{"formula": "La6As2PSb3", "sg": "C2/m, no. 12", "xc": "DFT-PBEsol", "near-Fermi-level density of states (DOS, window half-width ≈ 0.4 eV) [states/eV per atom]": 0.231, "largest normal-mode wavenumber at the simulation cell's Brillouin-zone center [cm⁻¹]": 206.6, "enthalpy of mixing ΔH_mix from the R-3m end members La2AsSb and La2PSb [meV per atom]": 1.068}
{"formula": "Zr3N", "sg": "R-3c, no. 167", "xc": "DFT-PBEsol", "remark": "without LO-TO splitting", "maximum zone-center phonon frequency (no LO-TO splitting) [cm⁻¹]": 517}
{"formula": "Ba4Po3S", "sg": "Pm-3m", "xc": "DFT-PBEsol", "formation energy from the elements [eV per atom]": -1.62}
{"formula": "TiTe", "sg": "P-6m2", "xc": "DFT-PBEsol", "near-Fermi-level density of states (DOS, window half-width ≈ 0.2 eV) [states/eV per atom]": 0.316, "average Fermi velocity [10⁵ m/s]": 2.085}
{"formula": "Mg2Pb3S3Se2", "sg": "R-3m, no. 166", "case": "+1% biaxial strain in the (10-10) plane", "xc": "DFT-HSE06", "εzz (z normal to the (10-10) plane) [%]": -0.882}
{"formula": "Ca4BiTe2Cl", "sg": "I4/mmm, no. 139", "xc": "PET-OMAD-S (machine-learned potential)", "average volume per atom [Å3/atom]": 30.5}
{"formula": "SrHgSn", "sg": "P63mc", "case": "+1% uniaxial strain along [0001]", "xc": "DFT-HSE06", "near-Fermi-level density of states (DOS, window half-width ≈ 0.2 eV) [states/eV per atom]": 0.090, "energy difference ΔE with respect to the unstrained lattice [meV per atom]": 0.231, "uniaxial stress (+ tensile, − compressive) [GPa]": 0.218}
{"formula": "SnGeSeTe", "sg": "P21/m", "case": "+2% uniaxial strain along [010]", "xc": "DD-PBE0", "remark": "doubtful: the step to a band edge, which was taken from another method's bands, may not hold here", "calculated band gap Eg [eV]": 0.63}
{"formula": "Ta5Pd2", "sg": "I4/mmm", "case": "+0.8% biaxial strain in the (001) plane", "xc": "DFT-r2SCAN", "εzz (z normal to the (001) plane) [%]": -0.951}
{"formula": "KGeSb", "sg": "P3m1, no. 156", "xc": "PET-MAD-S 1.6+D3(BJ) (machine-learned potential)", "remark": "without LO-TO splitting", "maximum zone-center phonon frequency (no LO-TO splitting) [cm⁻¹]": 212}
{"formula": "ZB InP", "xc": "DFT-r2SCAN", "average volume per atom [Å3/atom]": 25.8, "experiment": "volume 25.41 Å³/atom (diffraction)"}
{"formula": "Cd2HfSnO6", "sg": "R3, no. 146", "case": "+1.5% biaxial strain in the (0001) plane", "xc": "DFT-r2SCAN", "static dielectric constant ε0": 22.6}
{"formula": "CdSbP", "sg": "C2, no. 5", "case": "+1.5% uniaxial strain along [100], other dimensions held", "xc": "DFT-PBEsol", "remark": "without LO-TO splitting", "maximum zone-center phonon frequency (no LO-TO splitting) [cm⁻¹]": 415}
{"formula": "Ga2Al3As2Sb3", "sg": "R3m, no. 160", "case": "at 1.5 GPa", "xc": "HSE12s", "remark": "without LO-TO splitting", "maximum zone-center phonon frequency (no LO-TO splitting) [cm⁻¹]": 358}
{"formula": "AgGaSTe", "sg": "Cc", "xc": "PET-MAD-S 1.6 (machine-learned potential)", "Debye temperature from elastic wave velocities [K]": 198.6}
{"formula": "Ti3NbNi2", "sg": "P4/mmm, no. 123", "xc": "PET-OMat-S (machine-learned potential)", "wavenumber of the lowest-lying optical phonon at the Brillouin zone centre (negative if imaginary) [cm⁻¹]": 89.76}
{"formula": "CsRbOsO2F4", "sg": "Cm, no. 8", "case": "-1.5% biaxial strain in the (001) plane", "xc": "DFT-PBEsol", "average volume per atom [Å3/atom]": 17.4}
{"formula": "SrZnOTe", "sg": "P6_3mc, no. 186", "case": "+1.5% biaxial strain in the (10-10) plane, other dimensions held", "xc": "DFT-r2SCAN", "remark": "without LO-TO splitting", "maximum zone-center phonon frequency (no LO-TO splitting) [cm⁻¹]": 574}
{"formula": "TiPtZn", "sg": "P4mm", "xc": "SOGGA", "formation energy from the elements [eV per atom]": -0.61}
{"formula": "AlInV2O8", "sg": "C2/m, no. 12", "xc": "DFT-r2SCAN", "D_calc [g cm⁻³]": 4.241, "average nearest-neighbor distance [Å]": 1.760, "unit cell dimension a [Å]": 8.279, "cell length b [Å]": 5.598, "c lattice constant [Å]": 6.280, "conventional unit-cell parameter β [°]": 90.11}
{"formula": "LaPtNiSi", "sg": "R3m, no. 160", "xc": "DFT-HSE06", "average volume per atom [Å3/atom]": 18.9}
{"formula": "W2NiPt", "sg": "Pmmm, no. 47", "xc": "r²SCAN+rVV10", "calculated band gap Eg [eV]": 0.00}
{"formula": "Al2PAs", "sg": "P3m1, no. 156", "xc": "DFT-HSE06", "calculated minimum direct band gap [eV]": 2.763}
{"formula": "BeCdSe2", "sg": "Cm", "xc": "PET-OMat-S (machine-learned potential)", "VRH shear modulus G [GPa]": 27.11, "VRH-averaged elastic modulus E [GPa]": 70.01, "Poisson's ratio (Hill)": 0.291, "polycrystalline P-wave velocity [km/s]": 4.256, "transverse elastic wave velocity in the polycrystal [km/s]": 2.310, "Debye temperature from elastic wave velocities [K]": 270.5}
{"formula": "β-AgAlO2", "case": "-2.4% biaxial strain in the (001) plane", "xc": "DFT-PBEsol", "average volume per atom [Å3/atom]": 12.2, "experiment": "unstrained AgAlO2 (Pna21): volume 12.73 Å³/atom (diffraction)"}
{"formula": "ScAu4Sn", "sg": "P6/mmm, no. 191", "case": "on the lattice of YAu4Sn", "xc": "TASK", "near-Fermi-level density of states (DOS, window half-width ≈ 0.2 eV) [states/eV per atom]": 0.397}
{"formula": "ScSbCo2O6", "sg": "R3, no. 146", "xc": "PET-OMat-S (machine-learned potential)", "remark": "not the ground state", "elastic stiffness c44 [GPa]": 77.25, "Poisson's ratio (Hill)": 0.303, "polycrystalline P-wave velocity [km/s]": 6.934, "transverse elastic wave velocity in the polycrystal [km/s]": 3.684, "Debye temperature from elastic wave velocities [K]": 544.5}
{"formula": "Si4C3Ge", "sg": "Pmm2", "case": "+2% biaxial strain in the (001) plane", "xc": "DFT-r2SCAN", "εzz (z normal to the (001) plane) [%]": -1.539}
{"formula": "SnGe2SiS8", "sg": "P-4", "xc": "HISS", "CBM effective mass [m0]": 1.06}
{"formula": "Ba2ZrSnO6", "sg": "Fm-3m, no. 225", "xc": "SevenNet-0 (machine-learned potential)", "average volume per atom [Å3/atom]": 15.0}
{"formula": "Pb3CdSe4", "sg": "C2/m, no. 12", "xc": "DFT-PBEsol", "calculated minimum direct band gap [eV]": 0.686}
{"formula": "SiGe3", "sg": "R3m, no. 160", "case": "+3% biaxial strain in the (0001) plane, other dimensions held", "xc": "DFT-PBEsol", "remark": "without LO-TO splitting", "maximum zone-center phonon frequency (no LO-TO splitting) [cm⁻¹]": 374}